First-principles data

Compound, Symmetry, System, Theory, Remark, Result, expt.
InN2Sc, C2/m, -, DFT-PBEsol, -, cell parameter a 10.69 Å; unit cell dimension b 3.233 Å; c-axis lattice parameter 5.567 Å; volumetric mass density 6.566 g/cm³; average distance from each atom to its closest neighbor 2.252 Å; β angle of the conventional unit cell 99.21 degrees, -
InSbO3, R3m, at 1.5 GPa, DFT-r2SCAN, -, cell parameter a 5.941 Å; c-axis lattice parameter 7.603 Å; volumetric mass density 6.100 g/cm³; average distance from each atom to its closest neighbor 2.014 Å, -
ZrNi2Si2, I4/mmm, -, DFT-r2SCAN, -, cell parameter a 3.749 Å; c-axis lattice parameter 9.647 Å; volumetric mass density 6.484 g/cm³; average distance from each atom to its closest neighbor 2.381 Å; d_min(Zr–first shell) 2.895 Å; distance from Zr to its farthest first-shell neighbor 3.055 Å, "a = 3.75, c = 9.68 Å (diffraction)"
Y3Cu2, Cmmm, -, DFT-r2SCAN, -, cell parameter a 4.475 Å; unit cell dimension b 14.11 Å; c-axis lattice parameter 3.830 Å; volumetric mass density 5.409 g/cm³; average distance from each atom to its closest neighbor 2.746 Å, -
K2PtS2, Cmc21, -, DFT-r2SCAN, -, cell parameter a 3.625 Å; unit cell dimension b 11.57 Å; c-axis lattice parameter 11.87 Å; volumetric mass density 4.503 g/cm³; average distance from each atom to its closest neighbor 2.701 Å, -
GeO4Si, P1, P = 2 GPa, DFT-HSE06, -, cell parameter a 4.869 Å; unit cell dimension b 7.352 Å; c-axis lattice parameter 7.385 Å; volumetric mass density 3.577 g/cm³; average distance from each atom to its closest neighbor 1.647 Å; d_min(Ge–first shell) 1.724 Å, -
AgPdZr, I4mm, -, DFT-r2SCAN, -, cell parameter a 3.508 Å; c-axis lattice parameter 8.758 Å; volumetric mass density 9.412 g/cm³; average distance from each atom to its closest neighbor 2.830 Å, -
YScAlN3, P3m1, +1% uniaxial strain along [0001], DFT-PBEsol, -, cell parameter a 3.174 Å; c-axis lattice parameter 7.781 Å; volumetric mass density 4.961 g/cm³; average distance from each atom to its closest neighbor 2.214 Å; d_min(N–first shell) 2.144 Å; distance from N to its farthest first-shell neighbor 2.347 Å, -
Cu3Sn, P63/mmc, -, DFT-r2SCAN, -, cell parameter a 5.537 Å; c-axis lattice parameter 4.238 Å; volumetric mass density 9.129 g/cm³; average distance from each atom to its closest neighbor 2.610 Å; d_min(Cu–first shell) 2.572 Å; distance from Cu to its farthest first-shell neighbor 2.965 Å, Cu3Sn (phase not stated): density 8.9 g/cm³ (298 K)
Cu2Al3, P-3m1, -, DFT-r2SCAN, -, cell parameter a 4.098 Å; c-axis lattice parameter 4.990 Å; volumetric mass density 4.759 g/cm³; average distance from each atom to its closest neighbor 2.456 Å, "a = 4.106, c = 5.094 Å (powder)"
eta-AuSn4, Ccce, +1.6% uniaxial strain parallel to [001], DFT-r2SCAN, -, cell parameter a 6.480 Å; unit cell dimension b 11.94 Å; c-axis lattice parameter 6.637 Å; volumetric mass density 8.691 g/cm³; average distance from each atom to its closest neighbor 2.894 Å; d_min(Au–first shell) 2.894 Å, "AuSn4 (Ccce): a = 6.516 Å (298 K, Bond X-ray diffractometry, on the paper's own axes); unstrained AuSn4 (Aea2): density 8.931 g/cm³ (297.8 K, specific gravity of alloy at this composition)"
Cu2InMg3, P4/mmm, +0.75% biaxial strain parallel to (001), DFT-r2SCAN, "doubtful: the k-mesh, or the interpolation on it, may be too coarse", cell parameter a 3.121 Å; c-axis lattice parameter 10.98 Å; distance from In to its farthest first-shell neighbor 3.220 Å; lattice strain perpendicular to the (001) planes -0.750 %, -
As2Ba4BrH, R-3m, -1.5% biaxial strain parallel to (0001), DFT-r2SCAN, -, cell parameter a 4.686 Å; c-axis lattice parameter 44.45 Å; volumetric mass density 4.598 g/cm³; average distance from each atom to its closest neighbor 3.240 Å; d_min(Br–first shell) 3.529 Å; distance from Br to its farthest first-shell neighbor 3.529 Å, -
CdS2Zn, P3m1, -, DFT-r2SCAN, -, cell parameter a 3.965 Å; c-axis lattice parameter 6.583 Å; volumetric mass density 4.483 g/cm³; average distance from each atom to its closest neighbor 2.386 Å; d_min(Zn–first shell) 2.323 Å; distance from Zn to its farthest first-shell neighbor 2.397 Å, -
Cs2MgPbSe4, I-42m, -, DFT-HSE06, -, cell parameter a 8.780 Å; c-axis lattice parameter 7.169 Å; volumetric mass density 4.887 g/cm³; average distance from each atom to its closest neighbor 2.874 Å; average distance from Se to its 2 nearest neighbors 2.642 Å, -
AlInTe4Zn, I-4, -, DFT-r2SCAN, -, cell parameter a 6.197 Å; c-axis lattice parameter 11.99 Å; volumetric mass density 5.176 g/cm³; average distance from each atom to its closest neighbor 2.667 Å, -
KSmTe2, R-3m, -, DFT-PBEsol, -, cell parameter a 4.558 Å; c-axis lattice parameter 24.09 Å; volumetric mass density 5.113 g/cm³; average distance from each atom to its closest neighbor 3.225 Å, -
As2CuO2Y2Zn, P-4m2, -, DFT-r2SCAN, -, cell parameter a 3.864 Å; c-axis lattice parameter 9.002 Å; volumetric mass density 6.038 g/cm³; average distance from each atom to its closest neighbor 2.364 Å; d_min(As–first shell) 2.499 Å; distance from As to its farthest first-shell neighbor 2.499 Å, -
Ti3Mo2Al, P4/mmm, -, DFT-r2SCAN, -, cell parameter a 3.228 Å; c-axis lattice parameter 9.212 Å; volumetric mass density 6.271 g/cm³; average distance from each atom to its closest neighbor 2.707 Å, -
BaCa3Ge4Zn4, C2/m, -2.4% uniaxial strain parallel to [001], DFT-r2SCAN, -, cell parameter a 18.94 Å; unit cell dimension b 4.322 Å; c-axis lattice parameter 7.272 Å; volumetric mass density 4.893 g/cm³; average distance from each atom to its closest neighbor 2.701 Å; d_min(Ca–first shell) 3.141 Å, -
CaScZn4, Pmmm, -, DFT-r2SCAN, -, cell parameter a 3.338 Å; unit cell dimension b 4.393 Å; c-axis lattice parameter 7.691 Å; volumetric mass density 5.102 g/cm³; average distance from each atom to its closest neighbor 2.671 Å; d_min(Ca–first shell) 3.077 Å, -
AlCu2ScSe4, I-42m, +1% biaxial strain parallel to (001), DFT-r2SCAN, -, cell parameter a 5.818 Å; c-axis lattice parameter 10.86 Å; volumetric mass density 4.654 g/cm³; average distance from each atom to its closest neighbor 2.434 Å; d_min(Sc–first shell) 2.594 Å; distance from Sc to its farthest first-shell neighbor 2.594 Å, -
MnTaV, Imma, -, DFT-r2SCAN, -, cell parameter a 4.955 Å; unit cell dimension b 4.993 Å; c-axis lattice parameter 6.731 Å; volumetric mass density 11.44 g/cm³; average distance from each atom to its closest neighbor 2.548 Å, -
InSnCrF6, P3, -, rVV10, -, cell parameter a 5.803 Å; volumetric mass density 4.597 g/cm³; average distance from each atom to its closest neighbor 2.047 Å, -